First-principles data

| Crystal | Space group | lab value | Theory | Incompressibility [GPa] |
|---|---|---|---|---|
| MnCu5 | C2/m | - | r²SCAN | 145 |
| Na$_6$Si$_2$Se$_7$ | C2/c | - | r²SCAN+rVV10 | 25 |
| Ca35PtN12Te18 | P1 | - | r²SCAN+rVV10 | 51 |
| CaMn(CO3)2 | R-3 | - | r²SCAN+U | 96 |
| FePdSb$_6$ | Pn-3 | - | r²SCAN+rVV10 | 93 |
| Mo$_3$Zn$_2$N | P4$_1$32 | - | r²SCAN | 242 |
| AgZn$_2$GaS$_4$ | I-42m | - | r²SCAN | 74 |
| CaLaCrVO$_6$ | Pc | - | r²SCAN+U | 190 |
| ordered Hg$_{0.5}$Cd$_{0.5}$Te | R3m | - | r²SCAN | 40 |
| BiCuP$_2$Te$_6$ | R-3 | - | r²SCAN+rVV10 | 26 |
| 6H-perovskite LiBa$_3$Ir$_2$O$_9$ | - | - | GGA-PBEsol | 92 |
| Hf4Ni15Al | P4/mmm | - | r²SCAN+rVV10 | 206 |
| Ag$_3$Cd | I4/mmm | - | r²SCAN | 96 |
| AlGeO$_3$ | P-31m | - | r²SCAN | 146 |
| α-titanium carbosilicide | - | bulk modulus 206 GPa (diamond-anvil cell XRD) | r²SCAN | 193 |
| LiSnTe2 | C2/c | - | r²SCAN+rVV10 | 36 |
| Sr3WN3 | P63/m | - | r²SCAN | 61 |
| beta-gallium oxide hydroxide | - | - | r²SCAN+rVV10 | 163 |
| Co8Pt | I4/mmm | - | r²SCAN+rVV10 | 209 |
| Hf$_6$C$_5$N | C2/m | - | r²SCAN | 253 |
| SrRh$_2$B$_2$ | Fddd | - | GGA-PBEsol | 155 |
| Li4OI2 | I4/mmm | - | r²SCAN+rVV10 | 24 |
| Y2Cd | I4/mmm | - | r²SCAN | 52 |
| Mg$_6$AuIn$_3$ | P4/mmm | - | r²SCAN | 49 |
| Cu$_3$In$_2$GaSe$_6$ | C2 | - | r²SCAN+rVV10 | 67 |
| TiNiZn$_2$ | F-43m | - | r²SCAN | 148 |
| pyrite-type SiAs2 | Pa-3 | - | r²SCAN | 90 |
| ErRhP | Pnma | - | r²SCAN | 157 |
| Cd3BeSe4 | I-42m | - | r²SCAN | 58 |
| SrSeO3 | Pnma | - | r²SCAN | 56 |
| Zr7Co3 | P63mc | - | r²SCAN | 116 |
| Ba$_4$OF$_6$ | P4$_2$/nmc | - | r²SCAN+rVV10 | 59 |